According to r²SCAN shifted to the HSE06 gap, AgYSrS3 (space group P21/m, monoclinic) has a static index of refraction (electronic only) of 2.37, a clamped-ion dielectric permittivity ε(∞) of 5.61, a 589 nm refractive index of 2.51, a zero-frequency electronic birefringence Δn(0) of 0.025, a birefringence value (Δn) at λ = 589 nm of 0.035 and a photon energy hν at the 1 per micron onset of direct absorption of 2.57 eV. According to DFT-r2SCAN, GaAu4Sb (space group P-1, triclinic) (remark: metallic, and in good metals electrons carry most of the heat) has a B/G ratio of 7.19, a speed of sound (longitudinal) of 2.79 km/s, a v_t of 0.96 km/s, a mean acoustic wave velocity of 1.09 km/s, a T_D of 119 K and a κ_L,min of 0.36 W/m·K. At the DFT-r2SCAN level, PdNi3Co4 (space group C2/m, monoclinic) shows a modulus of elasticity in shear of 77.4 GPa, a modulus of elasticity of 207 GPa, a Poisson's ratio ν of 0.34, a mass per unit volume of 9.54 g cm⁻³, a bulk modulus (K) of 211 GPa and a Ranganathan–Ostoja-Starzewski anisotropy index of 2.9. According to DFT-r2SCAN, TlPr2 (space group Pmmn, orthorhombic) has an elastic stiffness C11 of 77.6 GPa, an elastic stiffness C12 of 22.3 GPa, an elastic stiffness C13 of 48.3 GPa, an elastic stiffness C22 of 83.0 GPa, an elastic stiffness C23 of 25.0 GPa and an elastic stiffness C33 of 84.5 GPa. According to DFT-r2SCAN, Nb14WMn (space group P4/mmm) has a magnitude of the Mn spin magnetic moment with spin-orbit coupling of 3.44 μ_B. At the DFT-r2SCAN level, Ir6Ti2B (space group Fm-3m, cubic) shows a bulk modulus of 309 GPa. Experiment gives NiSb2O6 (tetragonal trirutile, P42/mnm) a band gap of 3.2 eV (powder, nanostructure, UV-vis absorption). According to GW (G₀W₀@r²SCAN), trirutile-type nickel antimonate has a calculated smallest valence-to-conduction band separation at the same k-point of 2.23 eV, a calculated E_g (with SOC) of 2.21 eV, a Z_VBM of 0.70 and a Z factor at the conduction band edge of 0.82. According to DFT-r2SCAN, Cs4AuSe (space group I41/amd) has an absorptive part of the interband relative permittivity at 0.5 eV of 14, an absorptive part of the interband relative permittivity at 0.75 eV of 2.5, an absorptive part of the interband relative permittivity at 1 eV of 1.4, an absorptive part of the interband relative permittivity at 1.25 eV of 1.4, an absorptive part of the interband relative permittivity at 1.5 eV of 0.56 and an absorptive part of the interband relative permittivity at 2 eV of 0.21. At the DFT-r2SCAN level, In2NiSc (space group I4/mmm, tetragonal) shows a worst-axis ρ_0λ of 12.5 ×10⁻¹⁶ Ω m². According to r²SCAN+rVV10, H2Si2O3 (hydrogen silsesquioxane) (space group R-3, rhombohedral) has a B/G ratio of 1.74, a speed of sound (longitudinal) of 3.38 km/s, a v_t of 1.93 km/s, a mean acoustic wave velocity of 2.15 km/s, a T_D of 278 K and a κ_L,min of 0.77 W/m·K. At the DFT-r2SCAN level, Sn4Fe2Y3 (space group P-1, triclinic) shows a modulus of elasticity in shear of 40.4 GPa, a modulus of elasticity of 103 GPa, a Poisson's ratio ν of 0.27, a mass per unit volume of 6.67 g cm⁻³, a bulk modulus (K) of 73.3 GPa and a Ranganathan–Ostoja-Starzewski anisotropy index of 1.2. According to DFT-r2SCAN, HfTaW14 (space group Cmmm) has a R at λ = 450 nm of 52 %, a R at λ = 550 nm of 55 %, a R at λ = 633 nm of 58 % and a R at λ = 650 nm of 59 %.